A free-standing 2D crystal of MgV2Cl6 in No. 12 (1-layer slab) was studied in HSE06+D3(BJ) (remark: not the ground state), where its electron affinity equals 2.2 eV.
CoNi2Pt2 in No. 5 was studied in DFT (PBEsol), where its density of states within about 0.4 eV of the Fermi level equals 1.329 states/eV per atom, its spin polarisation near the Fermi level equals -44.87 % and its largest spin moment on one atom equals 1.818 μB.
Strontium at the potassium position (12-fold site) in K8Na3Tl13 in No. 166 (1 out of 8) was studied in optB88-vdW (remark: doubtful: it includes the strain energy of another functional's geometry), where its substitution energy equals -0.4 eV.
Measurements on PbO2 (P42/mnm) find a volume of 13.87 Å³/atom (diffraction). Within MACE-MPA-0 (machine-learned potential), PbO2 in No. 12 is found to have a volume of 15 Å³/atom.
Within DFT (r2SCAN), iron at the gallium position (site 1 of 2) in In2GaAs3 in No. 146 (1 out of 4) is found to have a lattice constant a of 7.279 Å, a lattice constant c of 20.73 Å, a mean distance from the doped site to its 4 nearest neighbours of 2.464 Å and a change in volume per atom of -0.185 %.
Antimony at the magnesium position in Mg2C3 in No. 12 (1 out of 24) was studied in WC (remark: doubtful: it includes the strain energy of another functional's geometry), where its substitution energy equals 4.2 eV.
Within DFT-LDA, iron at the aluminum position in B2 CoAl in No. 221 (1 out of 16) is found to have a density of states within about 0.4 eV of the Fermi level of 0.588 states/eV per atom, a spin polarisation near the Fermi level of -4.97 %, a net spin moment of the cell of 4.893 μB and a largest spin moment on one atom of 2.657 μB.
Within DFT (r2SCAN), arsenic at the phosphorus position (next to 1 Si) in ZrSiP2 in No. 1 (1 out of 14) is found to have a lattice constant a of 3.644 Å, a lattice constant b of 3.731 Å, a lattice constant c of 5.362 Å, a mean distance from the doped site to its nearest neighbour of 2.299 Å and a change in volume per atom of 0.798 %.